Formula; Space group; Case; Method; Result; experimental value
delafossite AgAlO2; R-3m; -1% biaxial strain in the (0001) plane; MVS; calculated Eg 2.03 eV; unstrained AgAlO2 (3-layer polytype, R-3m): band gap = 3.2 eV (powder, diffuse reflectance)
NaTlCu₂Te₂; P3̄m1; -; DFT (PBEsol); average electron effective mass 0.34 m0; -
CuZnVO₄; Cmcm; -; DFT (PBEsol); ΘD (elastic) 435.6 K; -
HfAl₂; P6/mmm; -; PET-OMat-S (machine-learned potential); volume 17.7 Å^3/atom; -
MgZn₃F₈; Immm; -; r²SCAN+D4; "softest optical mode frequency at q = 0 (negative if unstable) 60.30 cm-1; relative permittivity εr (electronic contribution, averaged over directions) 2.290; mean long-wavelength refractive index 1.513"; -
RbZn₄P₂Bi; R3̄m; -; PET-MAD-S 1.6 (machine-learned potential); K0 47 GPa; -
WVC2; Pmm2; -; MACE-MPA-0 (machine-learned potential); "Voigt–Reuss–Hill shear modulus 187.5 GPa; VRH Young's modulus 486.0 GPa; VRH Poisson's ratio 0.296; longitudinal acoustic velocity (polycrystalline average) 7.700 km/s; S-wave velocity of the polycrystalline material 4.143 km/s; ΘD (elastic) 642.7 K"; -
CsRbBr₂; P6̄m2; 3/3 superlattice; DFT (PBEsol); volume 42.9 Å^3/atom; -
ZrNbSe₄; P2/m; -; rVV10; K0 40 GPa; -
Cs2HgCl; Cmcm; -; HSE06 hybrid DFT; volume 49.3 Å^3/atom; -
MnO; P6₃mc; with the lattice vectors of CdO; DFT (PBEsol); softest optical mode frequency at q = 0 (negative if unstable) 67.66 cm-1; -
La₃Tl₂Ga; P3̄m1; -; r2SCAN meta-GGA; average DOS within approximately ±0.4 eV of the Fermi level 0.724 states/eV per atom; -